DFT results

LDA run on Cu2ZnSnS4 (I-42m) finished: atomic volume = 19 Å^3/atom [expt.: Cu2ZnSnS4 (I-4): volume = 20.02 Å³/atom (293 K, diffraction)]